Computed values

With GGA-PBEsol, we obtain for gamma-sodium aluminate an average volume per atom of 12.6 A^3/atom.
Experimentally, In0.5Ga0.5N (alloy, wurtzite, P63mc) has a band gap of 1.75 eV (film, 295 K, optical absorption). Calculations on ordered In0.5Ga0.5N [Pmn21] with HSE06@PBE yield a calculated band-gap energy of 1.27 eV.
Calculations on ordered Ba0.25Sr0.75 [Fm-3m] with GGA-PBEsol yield a formation energy of 0.00 eV atom⁻¹.
With GGA-PBEsol, we obtain for the (010) surface of RbBSe3 [P21/c] (18.4 Å film) an E_surf of 0.12 J/m².
With RPBE, we obtain for the (100) face of LaCuOSe (lanthanum copper oxyselenide) [P4/nmm] (6.0-Å-thick slab) (remark: doubtful: it includes the strain energy of another functional's geometry) an E_surf of 0.72 J/m².
Calculations on the Hf1 Ti2(100) surface [C2/m] (5.3-Å-thick slab) with GGA-PBE yield an average DOS within approximately ±0.2 eV of the Fermi level of 1.450 states/eV per atom.
With PET-OMat-S+D3(BJ) (machine-learned potential), we obtain for a sheet of AlB3P4 (remark: doubtful: the cell and its end members may not have kept one structure) a ΔE_mix vs. isostructural 2D BP and 2D AlP of 210.6 meV atom⁻¹.
With GGA-PBEsol, we obtain for a sheet of Al2In3GaTe2Se4 a calculated band-gap energy of 1.28 eV.
Calculations on Pd1 Pt1 S2 Se2 [Pc] with HSE06@PBE yield a calculated band-gap energy of 0.81 eV.
Calculations on the Sc1 Si2 V1(010) surface [Pmc21] (10.1-Å-thick slab) with LDA yield an average DOS within approximately ±0.2 eV of the Fermi level of 0.812 states/eV per atom.
With GGA-PBEsol, we obtain for F on the O site in antiperovskite lithium oxychloride (substituted fraction x = 1/8) (remark: doubtful) a net μ_spin per cell of 0.258 μB and a highest spin moment of any atom of 0.002 μB.
Calculations on an ultrathin sheet of ordered Hf0.5Zr0.5S2 [C2/m] (layer number N = 1) with PBE+D3(BJ) yield an ionization potential of 6.37 eV.
Calculations on Bi1 S1 Se2 Y1 [R3m] with PBE+D3(BJ) yield a hole effective mass mh* harmonically averaged over directions of 0.828 mₑ.
With GGA-PBEsol, we obtain for P on the N site (site 1 of 4) in Ga2 In1 N3 [R3] (substituted fraction x = 1/12) a ΔE_sub of 0.90 eV.
With GGA-PBE, we obtain for the ordered In0.5Ga0.5Te(11-20) surface [R-3m] (6.4-Å-thick slab) a mean nearest-neighbor separation of 2.847 Å, an extent of the slab's atomic coordinates along the surface normal of 5.445 Å and a shortest interatomic contact of 2.592 Å.
Calculations on a neutral vacant Te site (next to 3 W) in S6 Ta1 Te2 W3 [P3m1] (calculated in a cell of 36 atoms) with GGA-PBE (remark: doubtful) yield an average DOS within approximately ±0.4 eV of the Fermi level of 0.264 states/eV per atom.
With MS2, we obtain for the (010) surface of Ga3AlP2As2 [Cm] (4.0 Å film) (remark: doubtful: it includes the strain energy of another functional's geometry) an E_surf of 0.66 J/m².
Calculations on a neutral Te vacancy in wurtzite ZnTe [P63mc] (36-atom cell, Zn-rich) with PBE+D3 (remark: doubtful: it includes the strain energy of another functional's geometry) yield a formation energy of 2.61 eV.
Calculations on the Pb1 Se1 Sn1 Te1(11-20) surface [R3m] (4.5-Å-thick slab) with MACE-MPA-0 (machine-learned potential) yield an E_surf of 0.14 J/m².
Calculations on a neutral vacant In site in Al1 In1 N3 Sc1 [P3m1] (calculated in a cell of 24 atoms) with revPBE (remark: doubtful: the moment doesn't fit the electron count, so bands are partly filled on this k-mesh) yield a net μ_spin per cell of 1.142 μB and a highest spin moment of any atom of 0.055 μB.
With GGA-PBE, we obtain for the La1 Pd2 Sb2(100) surface [P4/nmm] (9.3-Å-thick slab) (remark: doubtful: it includes the strain energy of another functional's geometry) an E_surf of 0.64 J/m².
Calculations on Ag1 Fe3 Ni2 Pt6 [C2/m] with r²SCAN yield a net magnetization of 1.20 μB per atom.
Calculations on the ordered Zr0.5Ti0.5Si2(010) surface [Amm2] (5.4-Å-thick slab) with GGA-PBEsol yield a mean nearest-neighbor separation of 2.509 Å, an extent of the slab's atomic coordinates along the surface normal of 3.881 Å and a shortest interatomic contact of 2.385 Å.
Calculations on the L10 CoPt(110) surface [P4/mmm] (9.4-Å-thick slab) with GGA-PBE (remark: doubtful: it includes the strain energy of another functional's geometry) yield an E_surf of 2.35 J/m².